Calculated properties

Compound; Space group; System; Functional; Remark; net magnetization [μB/atom]; lab value
Co3Al2Fe; P-3m1; -; GGA-PBE; -; 0.8; -
PtNi6; C2/m; (100)-oriented surface, 14.9 Å thick film; GGA-PBEsol; -; 0.6; -
Fe3Ag; Pm-3m; -; DFT-LDA; -; 1.9; -
spinel iron orthogermanate; -; -; DFT-LDA; -; 1.1; -
Co2Cu; C2/m; -; DFT-LDA; -; 1.0; -
Co3Ga; P6_3/mmc; -; r²SCAN; -; 1.1; -
Fe3C2; I4/mmm; (110)-oriented surface, 8.0 Å thick film; GGA-PBE; -; 0.7; -
NiNbO4; P2/c; (001)-oriented surface, 5.0 Å thick film; GGA-PBEsol; -; 0.2; -
Fe3Ni2; R-3m; (0001)-oriented surface, 8.2 Å thick film; GGA-PBE; -; 2.0; -
KGdOSe; R3m; (11-20)-oriented surface, 7.7 Å thick film; GGA-PBE; -; 1.8; -
LiMnAs; P4/nmm; -; GGA-PBE; not the ground state; 0.5; -
Fe3Pt; -; (111)-cut slab, thickness: approx. 11 Å; GGA-PBE; -; 2.1; -
Ti3VO8; C2/m; -; PW91; -; 0.1; -
MnPtSe3S; -; nanosheet; WC; -; 0.5; -
orthorhombic MnCoSi; -; (100)-oriented surface, 5.7 Å thick film; DFT-LDA; -; 1.3; -
CdCl2-type cobalt chloride; -; -; LDA+U; -; 1.0; -
Cr2Te3 (chromium(III) telluride); R-3; -; LAK; -; 1.2; CrTe1.5 (alloy, P-31c): saturation moment per atom 0.72 μB (5 K, magnetisation isotherm)
GdPd2P2; I4/mmm; (100) surface, 6.2 Å film; GGA-PBE; -; 1.4; -
MnCrAl2O4Cl4; Fmm2; nanosheet, 2-layer slab; HSE; -; 0.6; -
WVO4; Cmmm; (100)-oriented surface, 10.0 Å thick film; GGA-PBE; -; 0.3; -
TiCrN2; P4/mmm; (110)-oriented surface, 4.2 Å thick film; r²SCAN; -; 0.8; -
orthorhombic MnP; Pnma; (001) surface, 8.8 Å film; GGA-PBE; -; 0.9; -
CaMnSn; P4/nmm; (100) surface, 11.1 Å film; GGA-PBEsol; not the ground state; 1.2; -
Ta3Hf2MnSb2; Pm; -; GGA-PBE; -; 0.1; -